Simulation summary

chalcopyrite CuGaSe2 by r2SCAN → aa component of the lattice thermal conductivity tensor at 300 K (BTE with r2SCAN force constants) 8.08 W/m-K, b-axis lattice thermal conductivity at 300 K from the Boltzmann transport equation with r2SCAN 8.08 W/m-K, c-axis lattice thermal conductivity at 300 K from the Boltzmann transport equation with r2SCAN 8.81 W/m-K, mean free path above which phonons carry half of the heat at 300 K (Boltzmann transport, r²SCAN) 302.7 nm, directionally averaged lattice thermal conductivity κ_l at 300 K for a monoisotopic composition (Peierls–Boltzmann equation, r2SCAN) 8.39 W/m-K, relative weight of four-phonon processes in the scattering of heat-conducting phonons at 300 K (r2SCAN Boltzmann transport) 15.0 %
InGeTe [R-3m] by r²SCAN+rVV10 (remark: without scattering by electrons) → aa component of the lattice thermal conductivity tensor at 300 K (BTE with r2SCAN force constants) 13.39 W/m-K, b-axis lattice thermal conductivity at 300 K from the Boltzmann transport equation with r2SCAN 13.39 W/m-K, c-axis lattice thermal conductivity at 300 K from the Boltzmann transport equation with r2SCAN 1.70 W/m-K, directionally averaged lattice thermal conductivity κ_l at 300 K for a monoisotopic composition (Peierls–Boltzmann equation, r2SCAN) 10.01 W/m-K, lattice thermal conductivity along the most conductive direction at 300 K (BTE, r2SCAN) 13.39 W/m-K
samarium neptunium oxide Sm6NpO12 [#148] by r2SCAN (remark: without scattering by spins) → aa component of the lattice thermal conductivity tensor at 300 K (BTE with r2SCAN force constants) 4.48 W/m-K, b-axis lattice thermal conductivity at 300 K from the Boltzmann transport equation with r2SCAN 4.48 W/m-K, c-axis lattice thermal conductivity at 300 K from the Boltzmann transport equation with r2SCAN 5.56 W/m-K, directionally averaged lattice thermal conductivity κ_l at 300 K for a monoisotopic composition (Peierls–Boltzmann equation, r2SCAN) 4.88 W/m-K, lattice thermal conductivity along the most conductive direction at 300 K (BTE, r2SCAN) 5.56 W/m-K
MgIn2S4 [Fd-3m] by r2SCAN → aa component of the lattice thermal conductivity tensor at 300 K (BTE with r2SCAN force constants) 6.68 W/m-K, b-axis lattice thermal conductivity at 300 K from the Boltzmann transport equation with r2SCAN 6.68 W/m-K, c-axis lattice thermal conductivity at 300 K from the Boltzmann transport equation with r2SCAN 6.68 W/m-K, mean free path above which phonons carry half of the heat at 300 K (Boltzmann transport, r²SCAN) 141.4 nm, directionally averaged lattice thermal conductivity κ_l at 300 K for a monoisotopic composition (Peierls–Boltzmann equation, r2SCAN) 6.70 W/m-K, relative weight of four-phonon processes in the scattering of heat-conducting phonons at 300 K (r2SCAN Boltzmann transport) 8.0 %
CdI2-type SnSe2 by r²SCAN+rVV10 → aa component of the lattice thermal conductivity tensor at 300 K (BTE with r2SCAN force constants) 9.73 W/m-K, b-axis lattice thermal conductivity at 300 K from the Boltzmann transport equation with r2SCAN 9.73 W/m-K, c-axis lattice thermal conductivity at 300 K from the Boltzmann transport equation with r2SCAN 1.53 W/m-K, mean free path above which phonons carry half of the heat at 300 K (Boltzmann transport, r²SCAN) 31.7 nm, directionally averaged lattice thermal conductivity κ_l at 300 K for a monoisotopic composition (Peierls–Boltzmann equation, r2SCAN) 7.13 W/m-K, relative weight of four-phonon processes in the scattering of heat-conducting phonons at 300 K (r2SCAN Boltzmann transport) 5.0 %; vs measured: thermal conductivity = 6.9 W/(m K) (single crystal, in the basal plane, 300 K, laser flash), thermal conductivity = 0.9 W/(m K) (single crystal, along c, 300 K, laser flash)
magnesium mercury zinc sulfide MgHgZn2S4 [#121] by r2SCAN → aa component of the lattice thermal conductivity tensor at 300 K (BTE with r2SCAN force constants) 3.88 W/m-K, b-axis lattice thermal conductivity at 300 K from the Boltzmann transport equation with r2SCAN 3.88 W/m-K, c-axis lattice thermal conductivity at 300 K from the Boltzmann transport equation with r2SCAN 2.82 W/m-K, mean free path above which phonons carry half of the heat at 300 K (Boltzmann transport, r²SCAN) 73.6 nm, directionally averaged lattice thermal conductivity κ_l at 300 K for a monoisotopic composition (Peierls–Boltzmann equation, r2SCAN) 3.61 W/m-K, relative weight of four-phonon processes in the scattering of heat-conducting phonons at 300 K (r2SCAN Boltzmann transport) 25.7 %
potassium lanthanum selenide KLaSe2 [#166] by r2SCAN → aa component of the lattice thermal conductivity tensor at 300 K (BTE with r2SCAN force constants) 5.17 W/m-K, b-axis lattice thermal conductivity at 300 K from the Boltzmann transport equation with r2SCAN 5.17 W/m-K, c-axis lattice thermal conductivity at 300 K from the Boltzmann transport equation with r2SCAN 1.68 W/m-K, mean free path above which phonons carry half of the heat at 300 K (Boltzmann transport, r²SCAN) 23.9 nm, directionally averaged lattice thermal conductivity κ_l at 300 K for a monoisotopic composition (Peierls–Boltzmann equation, r2SCAN) 4.09 W/m-K, relative weight of four-phonon processes in the scattering of heat-conducting phonons at 300 K (r2SCAN Boltzmann transport) 13.8 %
silver aluminum telluride AgAlTe2 [#122] by r²SCAN+rVV10 → aa component of the lattice thermal conductivity tensor at 300 K (BTE with r2SCAN force constants) 1.58 W/m-K, b-axis lattice thermal conductivity at 300 K from the Boltzmann transport equation with r2SCAN 1.58 W/m-K, c-axis lattice thermal conductivity at 300 K from the Boltzmann transport equation with r2SCAN 1.44 W/m-K, mean free path above which phonons carry half of the heat at 300 K (Boltzmann transport, r²SCAN) 50.0 nm, directionally averaged lattice thermal conductivity κ_l at 300 K for a monoisotopic composition (Peierls–Boltzmann equation, r2SCAN) 1.54 W/m-K, relative weight of four-phonon processes in the scattering of heat-conducting phonons at 300 K (r2SCAN Boltzmann transport) 25.8 %
antifluorite Mg2Ge [#225] by r2SCAN → aa component of the lattice thermal conductivity tensor at 300 K (BTE with r2SCAN force constants) 10.15 W/m-K, b-axis lattice thermal conductivity at 300 K from the Boltzmann transport equation with r2SCAN 10.15 W/m-K, c-axis lattice thermal conductivity at 300 K from the Boltzmann transport equation with r2SCAN 10.15 W/m-K, mean free path above which phonons carry half of the heat at 300 K (Boltzmann transport, r²SCAN) 14.6 nm, directionally averaged lattice thermal conductivity κ_l at 300 K for a monoisotopic composition (Peierls–Boltzmann equation, r2SCAN) 10.86 W/m-K, relative weight of four-phonon processes in the scattering of heat-conducting phonons at 300 K (r2SCAN Boltzmann transport) 7.9 %; vs measured: thermal conductivity = 9.3 W/(m K) (300 K), thermal conductivity = 0.0628 W/(cm K), or 6.28 W/(m K)
CdSiSb2 [I-42d] by r²SCAN+rVV10 → aa component of the lattice thermal conductivity tensor at 300 K (BTE with r2SCAN force constants) 5.96 W/m-K, b-axis lattice thermal conductivity at 300 K from the Boltzmann transport equation with r2SCAN 5.96 W/m-K, c-axis lattice thermal conductivity at 300 K from the Boltzmann transport equation with r2SCAN 5.45 W/m-K, mean free path above which phonons carry half of the heat at 300 K (Boltzmann transport, r²SCAN) 165.7 nm, directionally averaged lattice thermal conductivity κ_l at 300 K for a monoisotopic composition (Peierls–Boltzmann equation, r2SCAN) 5.89 W/m-K, relative weight of four-phonon processes in the scattering of heat-conducting phonons at 300 K (r2SCAN Boltzmann transport) 20.7 %
LaSnSbO6 [#149] by r2SCAN → aa component of the lattice thermal conductivity tensor at 300 K (BTE with r2SCAN force constants) 9.41 W/m-K, b-axis lattice thermal conductivity at 300 K from the Boltzmann transport equation with r2SCAN 9.41 W/m-K, c-axis lattice thermal conductivity at 300 K from the Boltzmann transport equation with r2SCAN 6.40 W/m-K, mean free path above which phonons carry half of the heat at 300 K (Boltzmann transport, r²SCAN) 31.4 nm, directionally averaged lattice thermal conductivity κ_l at 300 K for a monoisotopic composition (Peierls–Boltzmann equation, r2SCAN) 8.46 W/m-K, relative weight of four-phonon processes in the scattering of heat-conducting phonons at 300 K (r2SCAN Boltzmann transport) 4.1 %
cadmium beryllium sulfide Cd4BeS5 [#82] by r2SCAN → aa component of the lattice thermal conductivity tensor at 300 K (BTE with r2SCAN force constants) 6.31 W/m-K, b-axis lattice thermal conductivity at 300 K from the Boltzmann transport equation with r2SCAN 6.31 W/m-K, c-axis lattice thermal conductivity at 300 K from the Boltzmann transport equation with r2SCAN 5.07 W/m-K, mean free path above which phonons carry half of the heat at 300 K (Boltzmann transport, r²SCAN) 209.4 nm, directionally averaged lattice thermal conductivity κ_l at 300 K for a monoisotopic composition (Peierls–Boltzmann equation, r2SCAN) 6.03 W/m-K, relative weight of four-phonon processes in the scattering of heat-conducting phonons at 300 K (r2SCAN Boltzmann transport) 11.9 %
silver gallium sulfide AgGa5S8 [#111] by r2SCAN → aa component of the lattice thermal conductivity tensor at 300 K (BTE with r2SCAN force constants) 5.30 W/m-K, b-axis lattice thermal conductivity at 300 K from the Boltzmann transport equation with r2SCAN 5.30 W/m-K, c-axis lattice thermal conductivity at 300 K from the Boltzmann transport equation with r2SCAN 1.36 W/m-K, mean free path above which phonons carry half of the heat at 300 K (Boltzmann transport, r²SCAN) 30.3 nm, directionally averaged lattice thermal conductivity κ_l at 300 K for a monoisotopic composition (Peierls–Boltzmann equation, r2SCAN) 4.04 W/m-K, relative weight of four-phonon processes in the scattering of heat-conducting phonons at 300 K (r2SCAN Boltzmann transport) 14.3 %
CsAs3O8 [#147] by r2SCAN → aa component of the lattice thermal conductivity tensor at 300 K (BTE with r2SCAN force constants) 3.16 W/m-K, b-axis lattice thermal conductivity at 300 K from the Boltzmann transport equation with r2SCAN 3.16 W/m-K, c-axis lattice thermal conductivity at 300 K from the Boltzmann transport equation with r2SCAN 1.05 W/m-K, mean free path above which phonons carry half of the heat at 300 K (Boltzmann transport, r²SCAN) 7.3 nm, directionally averaged lattice thermal conductivity κ_l at 300 K for a monoisotopic composition (Peierls–Boltzmann equation, r2SCAN) 2.46 W/m-K, relative weight of four-phonon processes in the scattering of heat-conducting phonons at 300 K (r2SCAN Boltzmann transport) 13.0 %
olivine Mg2SiO4 by r²SCAN+rVV10 → aa component of the lattice thermal conductivity tensor at 300 K (BTE with r2SCAN force constants) 15.25 W/m-K, b-axis lattice thermal conductivity at 300 K from the Boltzmann transport equation with r2SCAN 7.31 W/m-K, c-axis lattice thermal conductivity at 300 K from the Boltzmann transport equation with r2SCAN 13.15 W/m-K, mean free path above which phonons carry half of the heat at 300 K (Boltzmann transport, r²SCAN) 33.6 nm, directionally averaged lattice thermal conductivity κ_l at 300 K for a monoisotopic composition (Peierls–Boltzmann equation, r2SCAN) 12.14 W/m-K, relative weight of four-phonon processes in the scattering of heat-conducting phonons at 300 K (r2SCAN Boltzmann transport) 3.5 %; vs measured: thermal conductivity = 3 W/(m K) (forsterite, ceramic, approximate typical value), thermal conductivity = 5.1 W/(m K) (forsterite, average value)
CuGaTeS [Cc] by r²SCAN+rVV10 → aa component of the lattice thermal conductivity tensor at 300 K (BTE with r2SCAN force constants) 8.79 W/m-K, b-axis lattice thermal conductivity at 300 K from the Boltzmann transport equation with r2SCAN 7.80 W/m-K, c-axis lattice thermal conductivity at 300 K from the Boltzmann transport equation with r2SCAN 9.45 W/m-K, mean free path above which phonons carry half of the heat at 300 K (Boltzmann transport, r²SCAN) 156.1 nm, directionally averaged lattice thermal conductivity κ_l at 300 K for a monoisotopic composition (Peierls–Boltzmann equation, r2SCAN) 8.97 W/m-K, relative weight of four-phonon processes in the scattering of heat-conducting phonons at 300 K (r2SCAN Boltzmann transport) 12.0 %